With MACE-MPA-0 (machine-learned potential), we obtain for TaNbMoNi in F-43m a bulk modulus of 217 GPa.
Calculations on SnPb3O6 in R3 with r2SCAN yield a static permittivity of 11.0.
Calculations on Zr2Si in P-62m with OFR2 yield a density of states within about 0.2 eV of the Fermi level of 0.726 states/eV per atom.
Calculations on SiBr3 in R-3 (pressurized to 4 GPa) with rVV10 yield a volume of 27.0 Å³ per atom. As measured, SiBr3 (C2/m) at ambient pressure has a volume of 33.76 Å³/atom (173 K, diffraction).